Simulation summary

1. C$_{14}$H$_{10}$N$_4$O$_4$ (P$\bar{1}$): r2SCAN+D3(BJ) calculated band gap 2.90 eV
2. AlMo$_4$GeC$_2$ (P$\bar{6}$m2): LDA (remark: doubtful: it includes the strain energy of another functional's geometry) energy of formation -0.17 eV per atom
3. ordered InTe$_{0.5}$Se$_{0.5}$ (P3m1), P3m1 order with 0% unlike pairs: rev-vdW-DF2 (remark: doubtful: the gap is so narrow that the bands may be crossed or inverted) calculated band gap 0.03 eV
4. P$_3$Cl$_{14}$Br (I4/m): HSE06 calculated smallest direct gap 2.892 eV
5. Cs$_2$GeCl$_3$Br (I4mm): r²SCAN volume 35.3 Å³ per atom
6. Na$_2$H$_{11}$PO$_8$ (Pmn2$_1$): r2SCAN+D3(BJ) volume 9.2 Å³ per atom [observed: volume 9.40 Å³/atom (diffraction)]
7. Cu$_2$MgSiSe$_4$ (Pmn2$_1$): MN12-SX calculated smallest direct gap 2.240 eV
8. Hf2ZrSn2Se10 (P-3m1), +2% biaxial strain in the (0001) plane, other dimensions held: LDA calculated smallest direct gap 0.965 eV
9. CoSn$_2$N$_2$ (I4/mmm): PBEsol density 7.778 g/cm³, mean distance to the nearest neighbour 1.995 Å, lattice constant a 3.498 Å, lattice constant c 11.32 Å, mean distance from the Sn site to its 5 nearest neighbours 2.436 Å
10. SnZnTa$_4$C$_2$ (P$\bar{6}$m2): PET-OMAD-S (machine-learned potential) energy of formation -0.43 eV per atom
11. CuSc$_3$SiS$_7$ (P6$_3$), +1.12% shear strain between [1-100] and [11-20]: r²SCAN mean distance to the nearest neighbour 2.249 Å, shortest distance from Cu to its first shell of neighbours 2.174 Å, longest distance from Cu to its first shell of neighbours 2.178 Å
12. IrSi$_2$ (Fm$\bar{3}$m): r²SCAN density 9.006 g/cm³, mean distance to the nearest neighbour 2.459 Å, lattice constant a 5.679 Å, mean distance from the Si site to its 4 nearest neighbours 2.459 Å
13. ordered Hf$_{0.25}$Zr$_{0.75}$O$_2$ (P1), -0.75% biaxial strain in the (001) plane: PBEsol volume 11.0 Å³ per atom
14. CrZrSb (Pnma), +1.6% uniaxial strain along [010]: HSE06 net moment 0.00 μB per atom
15. ordered Sn$_{0.25}$Ge$_{0.75}$O$_2$ (C2/m): r²SCAN volume 10.0 Å³ per atom
16. GaCoAu$_4$ (Cmmm): MACE-MPA-0 (machine-learned potential) volume 16.4 Å³ per atom